At the GGA-PBEsol level, GaAlNAs in Pm shows an average DOS within approximately ±0.4 eV of the Fermi level of 0.057 states/eV per atom. At the GGA-PBE level, Si₄Ge₃C in P4̄3m, #215 (uniaxially strained by -1.5% along [111], zero transverse strain) shows an avg. NN distance rNN of 2.153 Å, a shortest C–X distance (X in the first shell) of 2.012 Å and a longest C–X distance (X = first-shell neighbor) of 2.026 Å. According to PET-OMat-S (machine-learned potential), HgZnSnS₄ in I4̄, #82 has a C44 of 24.32 GPa. Measurements on Ga0.75Al0.25As (alloy, F-43m) find a band gap of 1.81 eV (film, 300 K, direct, reflectivity). At the HSE06@PBE level, ordered Ga₀.₇₅Al₀.₂₅As in P3m1, #156 shows a computed Eg of 1.37 eV. At the GGA-PBE level, YSc₂N₃ in P3̄m1, #164 (-1.6% equibiaxial strain in (0001)) shows a lowest zone-centre optic mode frequency (negative when imaginary) of 148.2 cm^-1. Experiment gives InP (F-43m) a highest zone-centre phonon of 302 cm⁻¹ (zinc blende, confocal micro-Raman). At the GGA-PBE level, zinc-blende InP in F-43m (remark: without LO-TO splitting) shows a highest phonon wavenumber at q = 0 (without LO–TO splitting) of 284 cm^-1. Experiment gives unstrained AlSb (zincblende, F-43m) a band gap of 1.62 eV. According to GW (G0W0@PBEsol), wurtzite AlSb (+1% equibiaxial strain in (112̄0)) has a computed Eg of 1.46 eV. At the GGA-PBEsol level, alpha-Li₂O shows a CBM effective mass of 0.51 m_e. According to GGA-PBEsol, WSi₃C₄ in P3m1, #156 has a cell volume per atom of 11.0 Å³ per atom. At the PBE0@PBE level, cubic CsO₄Cl shows a computed Eg of 7.98 eV. According to PBE+D3(BJ), Bi₃SbTe₆ in R3m, #160 has a cell volume per atom of 33.1 Å³ per atom. Experimentally, unstrained TiO2 (rutile, P42/mnm) has a smallest direct gap of 3.2 eV. At the GW (G0W0@PBE) level, rutile TiO2 in P42/mnm (+0.75% biaxial strain in the (001) plane) shows a computed lowest direct band-gap energy E_dir of 3.052 eV. Experimentally, SiC (3C, F-43m) has a Debye temperature of 1200 K. At the PET-OMat-S (machine-learned potential) level, rock-salt SiC in Fm-3m shows a θD^el of 1260 K. According to DFT-LDA, L12 Pt3Mn in Pm-3m (spins ferromagnetic) has a computed Eg of 0.00 eV. According to revPBE, KScF₄ in I4̄m2, #119 has a CBM effective mass of 2.08 m_e. At the GGA-PBEsol level, Ba₂LaTaO₆ in R3̄, #148 shows a computed Eg of 3.69 eV. According to GGA-PBEsol, BaSrTi₂O₆ in P4mm, #99 has an orientationally averaged effective hole mass (harmonic average) of 1.290 m_e. At the SCAN level, a sheet of Ti₃SnSe₈ shows an E_vac − EF of 5.47 eV. According to GGA-PBEsol, Fe₁₁Ni in P6̄m2, #187 has a computed Eg of 0.00 eV. At the PET-OMat-S (machine-learned potential) level, a sheet of FeCl₂ shows a formation enthalpy of -0.90 eV/atom. Experiment gives BaTiO3 (Pm-3m) a volume of 12.86 Å³/atom (diffraction). According to DFT-LDA, BaTiO₃ in Pm3̄m, #221 has a cell volume per atom of 12.2 Å³ per atom. In the lab, unstrained AgHgAsS3 (Cc) shows a band gap of 1.9 eV (powder). According to HSE06@PBE, laffittite (AgHgAsS₃) (-1.6% equibiaxial strain in (010)) has a computed Eg of 2.12 eV. At the PET-OMAD-S (machine-learned potential) level, BeCd₃S₃Se in R3m, #160 shows a lowest zone-centre optic mode frequency (negative when imaginary) of 29.48 cm^-1. At the GGA-PBEsol level, MnTe₂ in Pa3̄, #205 (at the lattice parameters of RuTe₂) shows a net spin moment of 0.89 μB/atom. At the GGA-PBEsol level, InGa3Al2P6 in P-4m2 (-3% biaxial strain in the (110) plane, other dimensions held) shows an avg. NN distance rNN of 2.331 Å, a shortest Al–X distance (X in the first shell) of 2.324 Å and a longest Al–X distance (X = first-shell neighbor) of 2.324 Å. According to GGA-PBE, Fe2Co3PdNi2 in Pmm2 (+1.2% shear strain between [001] and [010]) has an avg. NN distance rNN of 2.496 Å, a shortest Co–X distance (X in the first shell) of 2.471 Å and a longest Co–X distance (X = first-shell neighbor) of 2.629 Å. According to DFT-LDA, InTlTeSe in Ima2, #46 has a computed Eg of 0.45 eV. In the lab, NaInO2 (rhombohedral delafossite, R-3m) shows a band gap of 3.9 eV (powder, diffuse reflectance spectroscopy). At the PBE+D4 level, NaInO₂ in R3̄m, #166 shows a computed lowest direct band-gap energy E_dir of 0.877 eV. At the GGA-PBEsol level, In₂Ga₂SeTe₃ in Fmm2, #42 (-1.2% equibiaxial strain in (001)) shows a cell volume per atom of 27.0 Å³ per atom. According to PBE+D3(BJ), KNa2AuO2 in I4mm (remark: doubtful) has a CBM effective mass of 1.00 m_e. At the GGA-PBEsol level, Zn₂TiSnO₆ in R3, #146 (+0.5% axial strain in the [0001] direction) shows an avg. transverse strain εT of -0.135 %. At the WC level, ordered Sn₀.₂Si₀.₈C in P3m1, #156 shows a CBM effective mass of 0.38 m_e.